Crystal  Space group  Case  Functional  Remark  Result  experiment
Sn2AgHf  I4/mmm  -  DFT-r2SCAN  -  mean atomic volume 21.3 Å^3/atom  -
SnMnZn2O6  P-31c  -  r²SCAN+U+rVV10  -  net magnetic moment μ 0.00 μB per atom  -
ordered Bi2Te2.5Se0.5  P2/m  -  rev-vdW-DF2  -  density 7.60 g/cm³; E_compound − E_competing phases 4 meV/atom  -
CoP2  Pa-3  -  a Pourbaix diagram (r²SCAN, with tabulated energies of ions and oxides)  -  highest atomic fraction in aqueous or gaseous species (excluding O and H atoms) at pH 0 over the potential range −0.2 to 0.2 V 100 %; Pilling–Bedworth ratio for the O-containing solids formed at the material's least stable point from −0.2 to 0.2 V at pH 0 0.00; largest thermodynamic driving force for aqueous decomposition at pH 0 over the −0.2 to 0.2 V potential window 2.39 eV atom⁻¹  -
tetragonal LiBO2  -  -  DFT-r2SCAN  -  density 2.90 g/cm³; E_compound − E_competing phases -25 meV/atom; cohesive energy of the solid 5.92 eV atom⁻¹  LiBO2 (phase not stated): density 2.18 g/cm³ (298 K, monoclinic)
AlLiTe2  Pna2_1  (010) facet  DFT-r2SCAN  -  surface energy per unit area 0.35 J/m2  -
Cu3BeTe4  I-42m  (112) surface  r²SCAN+rVV10  -  surface energy per unit area 0.48 J/m2  -
NbIn2O5  Pc  -  DFT-r2SCAN  -  heat of formation -2.21 eV atom⁻¹  -
Fe2GeO5  P2/m  (100) facet  DFT-r2SCAN  -  surface energy per unit area 0.79 J/m2  -
ZrAs2O5  P-1  -  r²SCAN+rVV10  -  heat of formation -2.19 eV atom⁻¹  -
Fe2SBr2  C2  -  r²SCAN+rVV10  -  net magnetic moment μ 0.00 μB per atom  -
AlFeAc2O6  R32  -  r²SCAN+U  the crystal is unstable  reaction energy for O2 evolution 6.58 eV per molecule  -